Computed values

[r²SCAN+rVV10] Cu4TiTe4 in I-42m, no. 121: cell volume per atom = 23.3 Å^3/atom
[DFT-r2SCAN] K3Ge3N5 in P-1, no. 2: cell volume per atom = 15.7 Å^3/atom
[HSE06+D3] Na3Sb in P63/mmc, no. 194: cell volume per atom = 26.6 Å^3/atom [expt.: volume = 29.48 Å³/atom (diffraction)]
[DFT-r2SCAN] MnSn4 in I4/mmm: cell volume per atom = 25.6 Å^3/atom
[r²SCAN+rVV10] HgZnTe2 in P-4m2, no. 115: cell volume per atom = 31.2 Å^3/atom
[DFT-r2SCAN] SrCaAl4 in F-43m, no. 216: cell volume per atom = 22.2 Å^3/atom
[r²SCANh] MgHgZn2S4 in I-42m, no. 121: cell volume per atom = 21.7 Å^3/atom
[DFT-HSE06] CuHg2AlS4 in I-42m, no. 121: cell volume per atom = 22.1 Å^3/atom
[DFT-r2SCAN] Ag2MnGeSe4 in I-4, no. 82: cell volume per atom = 25.5 Å^3/atom
[r²SCAN+U] Nd2MgNiO6 in R-3, no. 148: cell volume per atom = 11.1 Å^3/atom
[DFT-r2SCAN] NaPt3Ga2 in P6/mmm, no. 191: cell volume per atom = 17.6 Å^3/atom
[DFT-r2SCAN] Ba3Ti2O7 in I4/mmm, no. 139: cell volume per atom = 14.3 Å^3/atom
[DFT-r2SCAN] LaNiIn4 in Cmcm, no. 63: cell volume per atom = 23.0 Å^3/atom [expt.: volume = 22.78 Å³/atom (diffraction)]
[DFT-r2SCAN] TiWTc2 in Fm-3m, no. 225: cell volume per atom = 14.9 Å^3/atom
[DFT-r2SCAN] RbMoSbO6 in Imma: cell volume per atom = 15.0 Å^3/atom
[DFT-r2SCAN] LaNi2Al5 in Immm, no. 71: cell volume per atom = 17.0 Å^3/atom